Q: What does r2SCAN+D3(BJ) give for monoclinic C₄H₁₀N₂S₄ (space group P2₁/c) (8 GPa) (remark: without LO-TO splitting)?
A: The highest phonon wavenumber at q = 0 (without LO–TO splitting) is 3416 1/cm.

Q: What does SevenNet-0 (machine-learned potential) give for orthorhombic Ag₂MgGeS₂Se₂ (space group Fmm2)?
A: The bulk modulus B is 46 GPa.

Q: What does PBEsol+DMFT give for orthorhombic NbW₂Ge₂Si₄ (space group Fmm2)?
A: The maximum long-time d-shell magnetic moment in the paramagnetic phase is 0.061 Bohr magnetons, the max. d-shell μ_inst is 1.700 Bohr magnetons and the QP mass enhancement is 1.030.

Task: estimate the DFT-LDA result for rhombohedral CO₂ (space group R-3m).
Answer: mean atomic volume 12.2 Å^3/atom
When CO2 (Pa-3) is measured, the volume is 14.82 Å³/atom (150 K, diffraction).

Q: What does r2SCAN+D3(BJ) give for rhombohedral ScInSe₃ (space group R3m)?
A: The bulk modulus B is 37 GPa.

Task: estimate the MACE-MPA-0 (machine-learned potential) result for rhombohedral Pt₂CuAl₄ (space group R-3m).
Answer: stiffness matrix element C44 35.96 GPa, Hill-averaged Poisson ratio 0.361, longitudinal wave velocity of the polycrystalline aggregate 4.701 km/s, vt (polycrystal) 2.194 km/s and Debye temperature derived from elastic moduli 296.6 K

Q: What does vdW-DF-C09 give for orthorhombic Y₂MnFe₃Ge₄ (space group C222)?
A: The net magnetic moment μ is 0.47 Bohr magnetons per atom.

Task: estimate the r2SCAN+rVV10 result for Sc2TiLaO6 (space group R3).
Answer: net magnetic moment μ 0.10 Bohr magnetons per atom

Q: What does DFT (PBEsol) give for rhombohedral CsICl₆ (space group R-3) (ε_biax = -1.5% in the (0001) plane)?
A: The median energy of optical transitions is 4.359 eV, the E_strained − E_unstrained is 2.031 meV atom⁻¹ and the mean biaxial stress (tension positive) is -0.342 GPa.

Q: What does PET-OMat-S (machine-learned potential) give for TiTa3Co7Cu (space group P3m1)?
A: The mean atomic volume is 12.7 Å^3/atom.

Task: estimate the PET-OMat-S (machine-learned potential) result for tetragonal Hf₄TaC₅ (space group I4/m).
Answer: mean atomic volume 12.2 Å^3/atom

Q: What does r2SCAN meta-GGA give for tetragonal TiFe₂In (space group P4/mmm) (moments alternating up-down-up-down)?
A: The D(E) averaged from about 0.4 eV below to about 0.4 eV above EF is 0.710 states/eV per atom and the highest spin moment of any atom is 2.439 Bohr magnetons.